| compound | symmetry | system | functional | remark | result | experimental value |
|---|---|---|---|---|---|---|
| Al2S3 | I41md | - | r²SCAN | - | unit-cell parameter a 6.732 angstrom; c lattice constant 10.56 angstrom; density 2.083 g cm⁻³; average distance from each atom to its closest neighbor 2.228 angstrom; shortest interatomic distance involving Al 2.200 angstrom | Al2S3 (wurtzite, P63mc): density 2.55 g/cm³ |
| trigonal ordered Hf0.5Zr0.5S2 | P-3m1, #164 | (1,1) superlattice | r2SCAN+D3(BJ) | - | density 4.909 g cm⁻³; average distance from each atom to its closest neighbor 2.548 angstrom; unit-cell parameter a 3.645 angstrom; c lattice constant 11.70 angstrom; mean nearest-neighbour (NN) distance of hafnium for a coordination number of 6 2.540 angstrom; mean nearest-neighbour (NN) distance of zirconium for a coordination number of 6 2.557 angstrom | - |
| tetragonal Ga2AlP2Sb | I-4m2, #119 | - | r²SCAN | - | direction-averaged hole mass mh (harmonic mean) 0.202 mₑ | - |
| tetragonal AcZn2PN4 | I-42m, #121 | - | r²SCAN | - | direction-averaged hole mass mh (harmonic mean) 0.765 mₑ | - |
| Ta2Ir | I4/mmm | on the lattice of Zr2Ir | PET-MAD-S 1.6 (machine-learned potential) | without LO-TO splitting | maximum zone-center phonon frequency (no LO-TO splitting) 148 1/cm | - |
| Ba2SrAs2 | P-3m1 | - | LDA | - | volume 33.9 Å³/atom | - |
| InGaN2 | P3m1 | -3% uniaxial strain along [0001] | r2SCANh | - | theoretical band gap Eg 1.52 eV | In0.5Ga0.5N (alloy, wurtzite, P63mc): band gap 1.75 eV (film, 295 K, optical absorption) |
| tetragonal YAu3P | I4mm, #107 | - | GGA-PBEsol | - | density 12.44 g cm⁻³; average distance from each atom to its closest neighbor 2.553 angstrom; unit-cell parameter a 4.065 angstrom; c lattice constant 11.49 angstrom; mean distance between the Au site and its first-shell neighbors 2.493 angstrom | - |
| cubic NbMo3 | Fm-3m, #225 | - | r²SCAN | without LO-TO splitting | maximum zone-center phonon frequency (no LO-TO splitting) 249 1/cm | - |
| tetragonal Ba2IrH5 | I4mm, #107 | - | MS1 | doubtful | direction-averaged hole mass mh (harmonic mean) 1.716 mₑ | - |
| monoclinic Li3AsSe3S | Cm, #8 | using the Li3SbSe3S cell parameters | GW (G0W0@HSE06) | - | theoretical lowest direct band-gap energy E_dir 3.463 eV | - |
| orthorhombic AgSn2Te3 | Immm, #71 | - | HSE | - | theoretical band gap Eg 0.00 eV | - |
| orthorhombic Ga2TaAsO8 | Cmmm, #65 | - | r²SCAN | - | lowest zone-center optical phonon frequency (negative if imaginary) -64.38 1/cm; one-third of the trace of the high-frequency dielectric tensor 4.556; zero-frequency electronic refractive index (directional average) 2.135 | - |
| monoclinic CuAl5 | C2/m, #12 | - | HSE | - | lowest zone-center optical phonon frequency (negative if imaginary) 103.1 1/cm | - |
| Ga2AlB2P5 | R3m | - | GGA-PBEsol | doubtful | εs 11.4 | - |
| tetragonal BaZn2InSn | I-4m2, #119 | - | GGA-PBEsol | - | ρλ figure of merit for basal-plane transport 13.16 10⁻¹⁶ Ω m²; c-axis resistivity–mean free path product 27.17 10⁻¹⁶ Ω m²; Poisson's ratio νH in the Hill approximation 0.258; polycrystalline longitudinal sound velocity 3.579 km s⁻¹; polycrystalline transverse sound velocity 2.043 km s⁻¹; Debye temperature from elastic constants 233.1 K | - |